Computed values

Formula & Space group & System & Functional & Theoretical E$_g$ [eV] & experimental value \\
\hline
tetragonal YIrPtSi$_2$ & P4/nmm & - & HSE12 & 0.00 & - \\
orthorhombic Zn$_5$Se$_2$Te$_3$ & Imm2 & - & optB88-vdW & 0.93 & - \\
monoclinic Ag$_9$Cu & P2/m & - & HISS & 0.00 & - \\
Pb₃STeSe & C2, monoclinic & - & TPSSh & 0.77 & - \\
rhombohedral CsBiSTe (11$\bar{2}$0) & R3m & 6.5-Å-thick slab & hybrid DFT (HSE06) & 1.89 & - \\
monoclinic Mg$_2$Au$_3$Ag$_4$ (100) & C2/m & 8.7-Å-thick slab & DFT-PBEsol & 0.00 & - \\
tetragonal Ba$_5$Sr$_4$ & I4/mmm & - & vdW-DF-cx & 0.00 & - \\
Cs2Al2P2S & C2/m & (010) surface, 4.0 Å film & DFT (LDA) & 1.49 & - \\
BaRuP & P4/nmm & - & HISS & 0.00 & - \\
tetragonal Ti$_4$Al$_5$ (110) & I4/mmm & 12.2-Å-thick slab & hybrid DFT (HSE06) & 0.00 & - \\
hexagonal V$_4$InC$_2$Sb (11$\bar{2}$0) & P$\bar{6}$m2 & 7.7-Å-thick slab & r2SCAN+SOC & 0.00 & - \\
tetragonal Cs$_2$TeCl$_4$I$_2$ & I4/mmm & - & DFT (LDA) & 1.72 & - \\
tetragonal Ti$_2$Cr (101) & I4/mmm & 5.8-Å-thick slab & DFT-PBEsol & 0.00 & - \\
Ag2PbBr4 & C2/m & (110) surface, 4.2 Å film & DFT-PBEsol & 1.61 & - \\
tetragonal CoCu$_8$ (001) & I4/mmm & 3.6-Å-thick slab & DFT-PBEsol & 0.00 & - \\
triclinic La$_3$AuS$_6$ (110) & P$\bar{1}$ & 10.7-Å-thick slab & HISS+SOC & 2.00 & - \\
AuSn2Sb & R3m & (11-20) surface, 6.2 Å film & hybrid DFT (HSE06) & 0.00 & - \\
Y4SeS7 & P1 & - & hybrid DFT (HSE06) & 2.76 & - \\
TiAu2Al & Fm-3m & (110) surface, 9.0 Å film & hybrid DFT (HSE06) & 0.00 & - \\
tetragonal SrPdAuAsSb & P4/nmm & - & HSEsol & 0.00 & - \\
orthorhombic Hf$_2$TiN$_2$O$_3$ & Amm2 & - & hybrid DFT (HSE06) & 3.23 & - \\
Ta4Pt & I4/m & - & TM & 0.00 & - \\
tetragonal CsPbCl$_2$Br & P4/mbm & - & hybrid DFT (HSE06) & 2.72 & CsPbCl2Br (alloy, Pnma): band gap = 2.88 eV \\
orthorhombic TlTaSe$_3$ (001) & Pnma & 7.4-Å-thick slab & AM05 & 0.43 & - \\